In experiments on unstrained ZrN (Fm-3m), the volume is 11.99 Å³/atom (diffraction). With PET-MAD-S 1.6 (machine-learned potential), we obtain for rock-salt ZrN [Fm-3m] (-0.8% biaxial strain in the (110) plane) an average volume per atom of 12.0 Å³ per atom.
Calculations on NbNiAl2 [Pmmn] with DFT-r2SCAN yield a resistivity ρ at 300 K of 77.1 μΩ-cm.
Calculations on Zr₃SeS₅ [R3] (+1% equibiaxial strain in (0001), other strain components zero) with HSE06+D3 yield a calculated VBM–CBM gap of 1.75 eV.
Calculations on ordered HgS₀.₅Se₀.₂₅Te₀.₂₅ [C2/m] with DFT-HSE06 (remark: doubtful: it includes the strain energy of another functional's geometry) yield a formation energy per atom of -0.04 eV per atom.
Calculations on cristobalite-type germanium dioxide [P4₁2₁2] (uniaxial strain ∥ [100]: +2.25%, transverse dimensions constant) with r2SCAN-L yield an energy relative to the unstrained structure of 0.052 meV atom⁻¹ and a σ_uniaxial (tensile > 0) of 0.981 GPa.
Calculations on YTlTe2 [C2/m] with DFT-PBEsol yield an isotropic shear modulus μ (Hill approximation) of 21.67 GPa, a polycrystalline Young's modulus (Hill) of 54.10 GPa, a Poisson's ratio νH in the Hill approximation of 0.248, a longitudinal sound velocity vl (polycrystalline) of 3.060 km s⁻¹, a transverse wave speed cT in a polycrystalline solid of 1.771 km s⁻¹ and a θD^el of 182.5 K.
With r2SCAN+SOC, we obtain for ordered PbS₀.₂₅Se₀.₇₅ [Pmmm] (remark: doubtful: the gap is so narrow that the bands may be crossed or inverted) a calculated smallest valence-to-conduction band gap at the same k-point of 0.035 eV.
Calculations on Al₅CuZr [P4/mmm] with DFT-PBEsol yield a formation energy per atom of -0.29 eV per atom.
As measured, SnSe (SOL-B) has a formation enthalpy of -22.6 kcal/mol (298 K). With TPSS, we obtain for SnSe [P63mc] (remark: doubtful: it includes the strain energy of another functional's geometry) a formation energy per atom of -0.42 eV per atom.
Calculations on InPdPtSc [F4̄3m] with DFT-r2SCAN yield a calculated VBM–CBM gap of 0.00 eV.
Calculations on PtCa₄ [Pm3̄m] with DFT-r2SCAN yield an average volume per atom of 36.2 Å³ per atom.
With DFT-r2SCAN, we obtain for ZnMg₂S₂Te [Cmc2₁] a maximum zone-centre vibrational frequency of the computational cell of 337.2 1/cm.
Calculations on Ga4NP2As [R3m] with DFT-PBEsol yield a lowest zone-center optical phonon frequency (negative if imaginary) of 55.23 1/cm.
Calculations on chalcopyrite CuBSe2 [I-42d] (+0.5% biaxial strain in the (001) plane) with r2SCAN+D3(BJ) yield a lowest zone-center optical phonon frequency (negative if imaginary) of 76.89 1/cm, an average high-frequency dielectric constant of 8.810 and an isotropically averaged refractive index n(λ → ∞) of 2.968.
Calculations on tetragonal SiS2 [I-42d] (-1.6% biaxial strain in the (110) plane) with M06 yield a calculated VBM–CBM gap of 4.99 eV.
Calculations on Cs3La2ScS6 [Cm] with DFT-HSE06 (remark: doubtful) yield a hole effective mass mh* harmonically averaged over directions of 0.856 m₀.
Calculations on MgLu3N [Pm-3m] with PET-OMAD-S (machine-learned potential) yield an average volume per atom of 20.3 Å³ per atom.
With PBEsol+D3, we obtain for Zn₂AgI₅ [P1] an average volume per atom of 31.5 Å³ per atom.
Calculations on MAX-phase GaTa₂C (+2.4% equibiaxial strain in (0001)) with DFT-r2SCAN (remark: without LO-TO splitting) yield a top zone-centre optical mode of 642 1/cm.
Calculations on Au₂W [Immm] with DFT-PBEsol yield a calculated VBM–CBM gap of 0.00 eV.
With DFT-HSE06, we obtain for GaZn₂LiSr [Imm2] a formation energy per atom of -0.19 eV per atom.
With r2SCAN+D3(BJ)-ATM, we obtain for YLa₂C₃O₉F₃ [Amm2] an average volume per atom of 11.8 Å³ per atom.
With DFT (LDA), we obtain for ordered Ba₀.₂₅Sr₀.₂₅Ca₀.₅O₂ [C2/m] (remark: doubtful: it includes the strain energy of another functional's geometry) a formation energy per atom of -2.29 eV per atom.
With DFT-PBEsol, we obtain for TiYF₆ [Fm3̄m] a bulk modulus of 90 GPa.